Computed values

When Al1 N1 (F-43m) is measured, the highest zone-centre phonon is 646 cm⁻¹ (film, infrared spectroscopic ellipsometry). According to r2SCAN+D3, Al1 N1 (space group #216) (remark: without LO-TO splitting) has a top zone-centre optical mode of 673 cm^-1.

Experiment gives SrMoO4 (I41/a) a highest zone-centre phonon of 888 cm⁻¹ (spontaneous Raman). According to rev-vdW-DF2, scheelite-type SrMoO$_{4}$ (space group #88) (remark: without LO-TO splitting) has a top zone-centre optical mode of 873 cm^-1.

Measurements on ZrS2 (P-3m1) find a highest zone-centre phonon of 332.7 cm⁻¹ (1T trigonal (phase I), powder, Raman scattering). At the LAK level, 1T-ZrS2 (space group P-3m1) (remark: without LO-TO splitting) shows a top zone-centre optical mode of 322 cm^-1.

Measurements on MgF2 (P42/mnm) find a highest zone-centre phonon of 511.2 cm⁻¹ (rutile, single crystal, 300 K, Raman spectroscopy). According to HSEsol, tetragonal MgF$_{2}$ (remark: without LO-TO splitting) has a top zone-centre optical mode of 520 cm^-1.